First-principles data

Ir2Rh2Cu (Cm) by PBEsol -> lowest zone-center optical phonon frequency (negative if imaginary) 145.5 cm-1
YScN<sub>2</sub> (yttrium scandium nitride) (Pmmn, No. 59), biaxially strained by +1.5% in the (001) plane, cell otherwise fixed by PET-OMat-S+D3(BJ) (machine-learned potential) -> lowest zone-center optical phonon frequency (negative if imaginary) 57.16 cm-1
Sc3CoAl3Ge2 (P-62m), +1.5% biaxial strain in the (10-10) plane by SevenNet-l3i5 (machine-learned potential) -> V/N 17.3 A^3/atom
W-Pt-Ga compound W<sub>6</sub>PtGa (Pm-3, No. 200) by PBEsol -> V/N 15.3 A^3/atom
Si<sub>4</sub>C<sub>3</sub>Ge (P-43m, No. 215), at 3 gigapascals by HSE06 -> electronic DOS in a window of about ±0.2 eV centered on the Fermi energy 0.065 states/eV per atom
rhombohedral barium bismuth oxide, +2.25% equibiaxial strain in (11-20) by r²SCAN -> avg. in-plane stress (+ = tension) 3.356 GPa
Zr<sub>2</sub>Ir<sub>2</sub>BiSb (zirconium iridium bismuth antimonide) (P-4m2, No. 115) by PBEsol -> hole conductivity effective mass (directional harmonic mean) 0.291 mₑ, polycrystalline shear modulus in the Voigt-Reuss-Hill approximation 68.05 GPa, VRH-averaged elastic modulus E 178.2 GPa, single-crystal elastic constant C11 248.0 GPa, single-crystal elastic constant C12 108.2 GPa
Ba<sub>3</sub>SSe<sub>2</sub> (C2/c, No. 15) by PET-OMAD-S (machine-learned potential) -> polycrystalline shear modulus in the Voigt-Reuss-Hill approximation 21.50 GPa, VRH-averaged elastic modulus E 54.62 GPa, Poisson's ratio (Voigt–Reuss–Hill average) 0.270, longitudinal sound velocity v<sub>l</sub> (polycrystalline) 3.743 km/s, polycrystalline transverse sound velocity 2.099 km/s, Debye temperature from elastic constants 214.4 K
BaAuSnGe2 (I4mm) by SevenNet-l3i5 (machine-learned potential) -> Debye temperature from elastic constants 131.4 K
Sr2Hg2PAs (P-6m2) by PET-OMat-S (machine-learned potential) (remark: without LO-TO splitting) -> highest Γ-point phonon frequency 143 cm-1
Cs2InScS4 (P-3m1) by PET-MAD-S 1.6 (machine-learned potential) -> V/N 26.4 A^3/atom
Ba<sub>3</sub>TaN<sub>3</sub> (barium tantalum nitride) (Cmcm, No. 63) by r²SCAN (remark: doubtful) -> one-third of the trace of the high-frequency dielectric tensor 7.973, polarization-averaged long-wavelength refractive index 2.824
Zr<sub>3</sub>SeS<sub>5</sub> (R3, No. 146), biaxially strained by +1% in the (0001) plane, cell otherwise fixed by PET-OMAD-S+D3(BJ) (machine-learned potential) -> lowest zone-center optical phonon frequency (negative if imaginary) 78.94 cm-1
MgLa<sub>2</sub>ZrO<sub>6</sub> (magnesium lanthanum zirconium oxide) (R-3, No. 148) by r²SCAN (remark: without LO-TO splitting) -> highest Γ-point phonon frequency 704 cm-1
barium metaantimonate (C2/m, No. 12) by r²SCAN+D3(BJ) -> one-third of the trace of the high-frequency dielectric tensor 3.403, polarization-averaged long-wavelength refractive index 1.845
Rb<sub>2</sub>NaCe<sub>3</sub>S<sub>6</sub> (rubidium sodium cerium sulfide) (C2/m, No. 12) by SOGGA11 -> highest zone-center phonon frequency of the computed cell 232.4 cm-1, max. atomic spin moment m<sub>s</sub> 0.947 μB
CuSrO<sub>6</sub>I (P312, No. 149) by PBEsol -> enthalpy of formation -1.14 eV per atom
GeSn (Pmna, No. 53) by LDA -> electronic DOS in a window of about ±0.2 eV centered on the Fermi energy 0.074 states/eV per atom
RhAgRbKF<sub>6</sub> (F-43m, No. 216) by r²SCAN+D3(BJ) (remark: doubtful: the cell and its end members may not have kept one structure) -> enthalpy of mixing ΔH<sub>mix</sub> from the Fm-3m end members Rb<sub>2</sub>AgRhF<sub>6</sub> and K<sub>2</sub>AgRhF<sub>6</sub> 0.590 meV/atom
GaIn<sub>6</sub>NAs<sub>6</sub> (R3m, No. 160) by r²SCAN -> ρ 5.555 g/cm³, mean NN distance 2.518 Å, unit-cell parameter a 4.197 Å, lattice constant c 71.84 Å, average distance from the N site to its 4 nearest neighbors 2.384 Å
VNO2F6 (Cmmm) by rVV10 -> lowest zone-center optical phonon frequency (negative if imaginary) 18.67 cm-1
CsHO (Cmc2<sub>1</sub>, No. 36), -1.5% equibiaxial strain in (001) by AK13 -> computed direct gap E<sub>g</sub>,dir 6.174 eV
periclase (magnesium monoxide), +0.5% [111] uniaxial strain by HSE06 -> V/N 9.3 A^3/atom; vs experiment: unstrained MgO (Fm-3m): volume = 9.33 Å³/atom (298 K, diffraction)
InAlTe<sub>3</sub> (indium aluminum telluride) (Cc, No. 9) by PBEsol -> electron effective mass 0.25 mₑ
Sn-Pb compound Sn<sub>7</sub>Pb (P-43m, No. 215) by r²SCAN -> V/N 36.2 A^3/atom
NaAlSTe (I212121) by HSE06 -> computed electronic band gap 3.47 eV
Be3MgSeTe3 (R3m), -2.4% uniaxial strain along [0001], other dimensions held by GFN1-xTB (tight binding) (remark: without LO-TO splitting) -> highest Γ-point phonon frequency 677 cm-1
Hg<sub>4</sub>SiGe<sub>3</sub>Te<sub>4</sub> (P3m1, No. 156) by rVV10 -> single-crystal elastic constant C33 24.04 GPa, single-crystal elastic constant C44 12.81 GPa, highest zone-center phonon frequency of the computed cell 214.7 cm-1, enthalpy of mixing ΔH<sub>mix</sub> from the P3m1 end members HgGeTe and HgSiTe -1.012 meV/atom, Poisson's ratio (Voigt–Reuss–Hill average) 0.301, longitudinal sound velocity v<sub>l</sub> (polycrystalline) 2.226 km/s
YTeBr (Pmmn, No. 59), biaxially strained by +2% in the (001) plane, cell otherwise fixed by GW (G0W0@HSE06) -> computed direct gap E<sub>g</sub>,dir 3.026 eV
Sr3AsClBr2 (P4/mmm) by HSE06 -> lowest zone-center optical phonon frequency (negative if imaginary) 32.41 cm-1
lithium tetraselenophosphate (Pmn2<sub>1</sub>, No. 31), at 1.5 gigapascals by r²SCAN+D3(BJ) -> computed electronic band gap 2.27 eV
YScAg2 (P4/mmm) by LDA (remark: doubtful: it includes the strain energy of another functional's geometry) -> enthalpy of mixing ΔH<sub>mix</sub> from the Pm-3m end members YAg and ScAg 25.99 meV/atom